DFT results

| crystal | symmetry | system | experimental value | theory | remark | volume per atom [A^3/atom] |
|---|---|---|---|---|---|---|
| tetragonal La$_5$InSe$_4$ | I4/m | +2% strain applied along the [110] axis | - | r²SCAN | - | 30.2 |
| triclinic AgBiS | P1 | - | - | GGA-PBEsol | - | 24.9 |
| SrMg3PbN4 | P1, triclinic | ordered P1 structure with 46% unlike-atom pairs | - | HSE | - | 14.6 |
| cubic TiAl$_3$ | - | - | - | rSCAN | - | 15.5 |
| infinite-layer SrCuO$_2$ | P4/mmm | +1.5% strain applied along the [001] axis | - | HISS | - | 13.2 |
| monoclinic Sn$_9$Ge$_3$Si$_8$ | C2 | - | - | r²SCAN | - | 26.8 |
| K2CeCu2S4 | C2/m | - | - | GGA-PBEsol | - | 21.8 |
| monoclinic Y$_2$CoIr$_2$Pd | C2/m | - | - | GGA-PBEsol | not the ground state | 16.9 |
| ε-Bi$_2$O$_3$ | - | -1% strain applied along the [100] axis | unstrained Bi2O3 (Pccn): volume 17.62 Å³/atom (293 K, diffraction) | GGA-PBEsol | - | 17.4 |
| hexagonal Nb$_6$FeBi$_2$ | P$\bar{6}$2m | (11$\bar{2}$0)-plane biaxial strain: -4.5% | - | MACE-MPA-0 (machine-learned potential) | - | 18.6 |
| C28H12F4N4O2S2 | P-1 | at 3 GPa | C28H12F4N4O2S2 (P-1) at ambient pressure: volume 11.58 Å³/atom (298 K, diffraction) | HSE06+D3 | - | 9.7 |
| rhombohedral Y$_2$SSe$_2$ | R3m | - | - | HSE06+D3(BJ) | - | 25.9 |
| rhombohedral BaNa$_6$As | R$\bar{3}$m | - | - | WC | - | 33.4 |
| trigonal Nb$_3$TiGe$_2$Sn$_2$ | P3m1 | - | - | HSE | - | 19.4 |
| tetragonal IrPd | I4$_1$/amd | - | - | LDA | - | 14.0 |
| NpBr3 | P63/m | +0.8% biaxial strain in the (0001) plane | unstrained NpBr3 (P63/m): volume 29.73 Å³/atom (diffraction) | HSE | - | 30.7 |